{"formula": "tetragonal PbSiGe2", "sg": "P-4m2", "xc": "DFT-PBE", "remark": "doubtful", "average DOS within approximately ±0.2 eV of the Fermi level [states/eV per atom]": 0.101}
{"formula": "NiTiO3", "sg": "R3c", "case": "+2% biaxial strain in the (0001) plane", "xc": "PET-OMat-S (machine-learned potential)", "cell volume per atom [A^3/atom]": 10.6, "measured": "unstrained NiTiO3 (R-3): volume = 10.11 Å³/atom (diffraction)"}
{"formula": "rhombohedral FeCo2", "sg": "R3m", "case": "-3% (10-10) biaxial strain", "xc": "DFT-PBEsol", "remark": "doubtful", "strain energy per atom [meV per atom]": 24.55}
{"formula": "orthorhombic GeSi7", "sg": "Amm2", "case": "under 3 GPa pressure", "xc": "DFT-PBEsol", "lowest zone-centre optic mode frequency (negative when imaginary) [cm⁻¹]": 79.49}
{"formula": "tetragonal ScInN2", "sg": "P4/mmm", "case": "+2% strain applied along the [001] axis", "xc": "DFT-r2SCAN", "cell volume per atom [A^3/atom]": 12.2}
{"formula": "L12-ordered Fe3Pt", "case": "+1% strain applied along the [001] axis", "xc": "DFT-PBE", "average DOS within approximately ±0.2 eV of the Fermi level [states/eV per atom]": 1.124, "spin polarization around the Fermi energy [%]": -39.78, "maximum atom-resolved spin moment [μ_B]": 2.609, "measured": "unstrained Fe3Pt (Pm-3m): ordered moment = 2.7 μB (for Fe)"}
{"formula": "hexagonal ZrMoN2", "sg": "P-6m2", "case": "-0.5% (0001) biaxial strain", "xc": "DFT-r2SCAN", "lowest zone-centre optic mode frequency (negative when imaginary) [cm⁻¹]": 82.94}
{"formula": "cubic Cs2LiMnC6N6", "sg": "Fm-3m", "case": "-2% strain applied along the [110] axis", "xc": "SevenNet-0 (machine-learned potential)", "strain energy per atom [meV per atom]": 0.114, "stress along the uniaxial loading direction (positive for tension) [GPa]": -0.132}